Computed values

RPBE gives orthorhombic NbBiO₄ a formation energy of -1.96 eV per atom.

In the lab, SnO2 (P42/mnm) shows a refractive index of 1.9968 (cassiterite, at 589 nm) and a size of the birefringence of 0.096 (cassiterite (tetragonal)). r²SCANh predicts that tetragonal rutile SnO₂ (remark: of the electrons alone, at long wavelengths) has a refractive index of 1.97 and a birefringence of 0.0900.

In the lab, ZnLiN (F-43m) shows a band gap of 1.98 eV (photoacoustic spectroscopy). r2SCAN predicts that half-Heusler ZnLiN has a calculated least direct gap of 1.05 eV.

r2SCAN predicts that intermetallic Li₃Al₂ [No. 166] has a formation energy of -0.20 eV per atom.

In the lab, AlN (P63mc) shows a refractive index of 2.1. r²SCAN0 gives wurtzite AlN [P63mc] (remark: of the electrons alone, at long wavelengths) a refractive index of 1.99 and a birefringence of 0.0410.

As measured, Fe2P (P-62m) has an ordered moment of 0.92 μB (single crystal, for Fe, 77 K, polarized neutron diffraction at liquid-nitrogen temperature). BEEF-vdW gives the iron phosphide Fe₂P [No. 189] a spin moment of Fe of 2.29 μB.

Measurements on MnI2 (P-3m1) find a band gap of 4.4 eV (film, 1 layer, scanning tunnelling microscopy and spectroscopy). PBE0 gives CdI2-type MnI₂ a calculated band gap of 4.46 eV.

HSE06+D3 gives ordered scheelite-type Mo₂FeBi₃O₁₂ (remark: D3 may have made this false) a lattice constant a of 16.778 Å, a lattice constant b of 11.533 Å, a lattice constant c of 5.229 Å and a cell angle β of 107.40 degrees.

r²SCAN+D4 gives sulvanite-type NbCu₃Se₄ a formation energy of -0.58 eV per atom.

In experiments on Cr (Im-3m), the volume is 11.99 Å³/atom (diffraction). PBE gives bcc Cr a volume of 11.8 Å³ per atom.

In experiments on Sc5Pb3 (P63/mcm), the volume is 23.90 Å³/atom (diffraction). PET-OMATPES (a learned potential that was trained on r²SCAN), at its own relaxed structure and not DFT's gives intermetallic Sc₅Pb₃ [No. 193] a volume of 24.4 Å³ per atom.

As measured, GaCuSe2 (I-42d) has a formation enthalpy of -316.6 kJ/mol, or -0.8203 eV/atom. revPBE gives chalcopyrite GaCuSe₂ a formation energy of -0.45 eV per atom.

In experiments on EuLiPSe4 (Ama2), the band gap is 2.0 eV. vdW-DF2 gives EuLiPSe₄ [No. 40] a calculated band gap of 0.07 eV.

As measured, Mg2Ge (Fm-3m) has a = 6.38 Å (300 K). revPBE+D3 predicts that antifluorite Mg2Ge [Fm-3m] has a lattice constant a of 6.283 Å.

In experiments on Rb2CuCl4 (Cmce), the volume is 28.70 Å³/atom (diffraction). MS2 gives the rubidium copper chloride Rb₂CuCl₄ [No. 64] a volume of 28.6 Å³ per atom.

revPBE+D3 gives ZnB₁₂O₂₄H₁₀ [No. 14] a lattice constant a of 11.580 Å, a lattice constant b of 8.615 Å, a lattice constant c of 8.725 Å and a cell angle β of 102.43 degrees.